r2SCAN meta-GGA gives KPuO2(CO3) (space group P6_3/mmc, hexagonal) a V/N of 13.9 Å³/atom. Experimentally, KPuO2(CO3) (P63/mmc) has a volume of 13.78 Å³/atom (diffraction).